We ran HSE06+D3 on PbCl₄ (lead(IV) chloride) in I4̄2m, #121 and found that its cell length a is 5.598 Å, its lattice parameter c is 11.09 Å, its ρ is 3.333 g cm⁻³, its mean nearest-neighbor separation is 2.378 Å, its shortest Cl–neighbor distance in the first coordination shell is 2.378 Å and its longest Cl–X distance (X = first-shell neighbor) is 2.378 Å.

We ran DFT (PBEsol) on VW₂MoSi₈ in Cmmm, #65 and found that its electrical resistivity at 300 K is 23.5 micro-ohm cm.

When CsGeFBr2 in P21/m is calculated with r2SCANh+SOC, the volume is 30.2 Å³/atom.

When Nb₂Ti₃Mn in R3̄m, #166 is calculated with HSEsol, the calculated band gap is 0.00 eV.

We ran HSE06 hybrid DFT on NbTa5 in Cmmm and found that its volume is 18.1 Å³/atom.

When CO₂ (carbon dioxide) in R3̄c, #167 (under 2 GPa) is calculated with HSE06+D3(BJ), the calculated minimum vertical band gap is 8.750 eV.

We ran PET-MAD-S 1.6 (machine-learned potential) on InAl₂PAs₂ in P3m1, #156 (+1% strain applied along the [0001] axis) and found that its volume is 24.0 Å³/atom.

We ran SOGGA on BaCoAsO₆ in P312, #149 and found that its volume is 13.2 Å³/atom.

We ran r2SCAN meta-GGA on ZrIn2Si in I4/mmm and found that its phonon contribution to the basal-plane electrical resistivity at 300 K is 33.48 micro-ohm cm, its ρph(300 K) along c is 24.10 micro-ohm cm, its electron-phonon coupling strength λ is 0.776 and its electron MFP at 300 K is 4.408 nm.

We ran TASK on AlAsO₄ (aluminum arsenate) in Cmmm, #65 and found that its calculated band gap is 3.00 eV.

When RbPtO6Cl in P312 is calculated with SevenNet-0 (machine-learned potential), the wavenumber of the lowest-lying optical phonon at the Brillouin zone centre (negative if imaginary) is 66.40 cm-1.

We ran DFT (PBEsol) on CaZnSi in P6₃/mmc, #194 and found that its wavenumber of the lowest-lying optical phonon at the Brillouin zone centre (negative if imaginary) is 91.10 cm-1.

We ran AM05 on Ba₂AuSb in P4/mmm, #123 and found that its wavenumber of the lowest-lying optical phonon at the Brillouin zone centre (negative if imaginary) is 30.68 cm-1.

We ran MACE-MPA-0 (machine-learned potential) on HfGeAs in P4/nmm, #129 and found that its ΔEf is -0.69 eV atom⁻¹.

As measured, VF5 (Pnma) has a volume of 14.16 Å³/atom (diffraction). When VF₅ (vanadium pentafluoride) in P4/n, #85 is calculated with HSE06+D3 (remark: doubtful: two programs disagree under rVV10), the volume is 14.8 Å³/atom.

When BaZnO₂ (barium zincate) in P3₁21, #152 is calculated with rigid-ion Morse (force field), the wavenumber of the lowest-lying optical phonon at the Brillouin zone centre (negative if imaginary) is 87.50 cm-1.

When CaLa₂Te₃ in P3̄m1, #164 is calculated with HSE03, the volume is 33.3 Å³/atom.

We ran mTASK on MgHg5ZnTe7 in R3m and found that its calculated band gap is 0.29 eV.

When 2H-niobium disulfide in P6₃/mmc, #194 is calculated with r2SCAN+rVV10, the volume is 19.5 Å³/atom.

When In₃Al₃P₂Sb₄ in P3m1, #156 (under 6 GPa) is calculated with HSE06 hybrid DFT, the calculated minimum vertical band gap is 0.362 eV.

When Ca₄TeSeF₄ in Cmmm, #65 (+3% biaxial strain parallel to (001)) is calculated with optPBE-vdW, the elastic strain energy is 9.342 meV per atom and the mean in-plane normal stress in the tension-positive convention is 2.707 GPa.

When MgZn₂HgTe₄ in Pm, #6 is calculated with DFT (PBEsol), the ΔEf is -0.42 eV atom⁻¹.

Experimentally, SiP (Cmc21) has a band gap of 1.71 eV. When SiP in P-3m1 is calculated with r2SCAN+D3(BJ), the calculated band gap is 0.62 eV.

When PbSn₅Se₆ in C2/m, #12 is calculated with HSE06 hybrid DFT, the volume is 27.6 Å³/atom.